According to DFT-HSE06, PtP2 (space group Pa-3) (on the lattice of PtAs2) has a computed E_gap of 0.9 eV.

According to TPSSh, K2CaMgAs2 (space group P-4m2) has a computed E_gap of 1.9 eV.

According to PET-OMat-S (machine-learned potential), Mg2ZnSi (space group Amm2) has an E_form of -0.1 eV/atom.

According to HSE06+D3, As2Se3 (space group P-3m1) (+1.6% biaxial strain in the (0001) plane) has a lattice strain Δd/d0 of the (0001) planes of -1.047 %.

At the SevenNet-0 (machine-learned potential) level, YV2Sn2 (space group I4/mmm) shows an E_form of -0.2 eV/atom.

At the MACE-MPA-0 (machine-learned potential) level, Ba2BiNbO6 (space group C2/m) shows a K0 of 126 GPa.

At the MS1 level, V2Mo3 (space group R-3m) shows a computed E_gap of 0.0 eV.

At the LDA (VWN) level, RhPdCuAl (space group F-43m) shows a N(E) within ~0.2 eV of EF of 0.278 states/eV per atom and a mean magnitude of the group velocity on the Fermi surface of 6.300 10⁵ m/s.

According to r²SCAN+SOC, 312 MAX phase Ti3C2Ge has a N(E) within ~0.4 eV of EF of 0.310 states/eV per atom.

At the WC level, KNa2Sb (space group R3m) shows an average volume per atom of 36 Å^3/atom.

Experimentally, MnFeCoSi (F-43m) has a saturation moment per atom of 0.925 μB (quaternary Heusler, Y-type (LiMgPdSn)). According to DFT-r2SCAN, LiMgPdSn-type MnFeCoSi has a magnetization M of 1.0 μB/atom.

According to DFT (LDA), RuAl (space group I4_1/amd) has a N(E) within ~0.2 eV of EF of 0.914 states/eV per atom and a mean magnitude of the group velocity on the Fermi surface of 3.320 10⁵ m/s.

At the OFR2 level, Zr3C2S (space group P63/mmc) shows a N(E) within ~0.4 eV of EF of 0.221 states/eV per atom.

At the WC level, TaNbGe (space group Fmmm) (+1% uniaxial strain along [001]) shows a N(E) within ~0.2 eV of EF of 0.671 states/eV per atom.

According to PET-OMat-S (machine-learned potential), ordered Ta0.5Nb0.5SiC2 (space group P3m1) (-3% biaxial strain in the (10-10) plane) has an average volume per atom of 12 Å^3/atom.

At the DFT-PBEsol level, BaLuTe2 (space group R-3m) shows an average volume per atom of 33 Å^3/atom.